DFT results

Experimentally, bulk AgGaSe2 (chalcopyrite, I-42d) has a band gap of 1.8 eV (298 K).
Q: What does HSE06@PBE give for a (110) slab of chalcopyrite AgGaSe2 (slab thickness = 8.6 Å)?
A: The calculated minimum direct band gap is 2.214 eV.

Q: What does HSE06 hybrid DFT give for a two-dimensional (2D) nanosheet of rhombohedral BiSbSe3 [R3m] (N = 3 layers)?
A: The calculated minimum direct band gap is 0.548 eV.

Task: estimate the TPSS result for the (111) surface of antifluorite Li2S [Fm-3m] (13.2 Å film).
Answer: calculated minimum direct band gap 3.781 eV

Q: What does HSE06@PBE give for the (100) surface of Ga4AlP5 [Imm2] (7.8 Å film)?
A: The calculated minimum direct band gap is 2.011 eV.

In experiments on bulk CdO (rock salt, Fm-3m), the smallest direct gap is 2.3 eV.
Task: estimate the PBE+D3 result for a (110) slab of cubic CdO [F-43m] (slab thickness = 10.9 Å).
Answer: calculated minimum direct band gap 0.484 eV

Experiment gives InN (F-43m) a band gap of 0.61 eV (zincblende, direct).
Q: What does HSE06 hybrid DFT give for zincblende InN?
A: The calculated minimum direct band gap is 0.388 eV.

Q: What does PBE0@PBE give for a two-dimensional (2D) nanosheet of monoclinic MgCdI4 [C2/m] (N = 2 layers)?
A: The calculated minimum direct band gap is 4.202 eV.

Q: What does PBE0@PBE give for a (11-20) slab of rhombohedral Sr2F3Cl [R3m] (slab thickness = 4.2 Å)?
A: The calculated minimum direct band gap is 7.252 eV.

Q: What does PBE+D3(BJ) give for a two-dimensional (2D) nanosheet of hexagonal ZrSSe [P63mc] (N = 4 layers) (remark: doubtful: the gap is so narrow that the bands may be crossed or inverted)?
A: The calculated minimum direct band gap is 0.769 eV.

Q: What does HSE06 hybrid DFT give for the (100) surface of BaAl2Te4 [I422] (16.9 Å film)?
A: The calculated minimum direct band gap is 2.412 eV.

When Ag2Se (orthorhombic, P212121) is measured, the band gap is 0.15 eV.
Task: estimate the HSE06@PBE result for Ag2Se [Cmcm].
Answer: calculated minimum direct band gap 1.288 eV

In the lab, HGaO2 (Pnma) shows a band gap of 4.9 eV (nanostructure, UV-vis absorption).
Q: What does revTPSS give for a (010) slab of alpha-HGaO2 [Pnma] (slab thickness = 7.4 Å)?
A: The calculated minimum direct band gap is 2.770 eV.